First-principles data

Ca3NiZr4(AsO4)8 (Fmm2) was studied in B3LYP, where its volume equals 12.4 Å³/atom.

Within PBEsol, Ti3O4 (I4/mmm) is found to have a volume of 9.7 Å³/atom.

ThCo2Ni3 (P6/mmm) was studied in r²SCAN, where its volume equals 13.7 Å³/atom.

LaLuSe3 (Cmcm) was studied in r2SCAN+rVV10, where its volume equals 26.4 Å³/atom.

Within r²SCAN, CaO2 (Pa-3) is found to have a volume of 13.2 Å³/atom.

Within revTPSS, Ta3W (Immm) is found to have a volume of 17.1 Å³/atom.

BiGeTe3 (R-3) was studied in HSE06, where its volume equals 36.5 Å³/atom.

Within r²SCAN, Cu2AgSbS4 (I-42m) is found to have a volume of 20.8 Å³/atom.

La2SrTe4 (I-42d) was studied in r²SCAN, where its volume equals 33.7 Å³/atom.

Measurements on Ba3Te4O11 (P-1) find a volume of 18.23 Å³/atom (diffraction). Ba3Te4O11 (P-1) was studied in r²SCAN, where its volume equals 18.7 Å³/atom.

NiMnSi (Pnma) was studied in r²SCAN, where its volume equals 12.0 Å³/atom.

When YFeO3 (Pnma) is measured, the volume is 11.19 Å³/atom (diffraction). Within r2SCAN+U, orthorhombic YFeO3 (Pnma) is found to have a volume of 11.3 Å³/atom.

Fe2GdGe2 (I4/mmm) was studied in r²SCAN, where its volume equals 16.9 Å³/atom.

Li6MnCl8 (Fm-3m) was studied in r2SCAN+U, where its volume equals 18.2 Å³/atom.

Within r2SCAN+rVV10, In2ZnCu2S5 (Cm) is found to have a volume of 20.6 Å³/atom.

In the lab, Mg2GeO4 (Fd-3m) shows a volume of 10.01 Å³/atom (diffraction). Within r²SCAN, gamma-Mg2GeO4 is found to have a volume of 10.0 Å³/atom.

In5LiO8 (F-43m) was studied in r2SCAN+rVV10, where its volume equals 13.0 Å³/atom.

Within r2SCAN+rVV10, Zr3Hf (P63/mmc) is found to have a volume of 23.0 Å³/atom.

Within rev-vdW-DF2, LiSbO2 (C2/c) is found to have a volume of 15.5 Å³/atom.

SnLaO (P4/nmm) was studied in r²SCAN, where its volume equals 24.4 Å³/atom.

As measured, MgCa2BaSi2O8 (P-3) has a volume of 12.38 Å³/atom (diffraction). MgCa2BaSi2O8 (P-3) was studied in r²SCAN, where its volume equals 12.4 Å³/atom.

Within r²SCAN, FeGa15Si16O48 (P31m) is found to have a volume of 11.4 Å³/atom.

When RhNiAs (P4/nmm) is measured, the volume is 12.93 Å³/atom (diffraction). Within r²SCAN, RhNiAs (Pnma) is found to have a volume of 13.1 Å³/atom.

Experimentally, FeGe (P213) has a volume of 12.89 Å³/atom (diffraction). Within r²SCAN, FeGe (Pnma) is found to have a volume of 13.8 Å³/atom.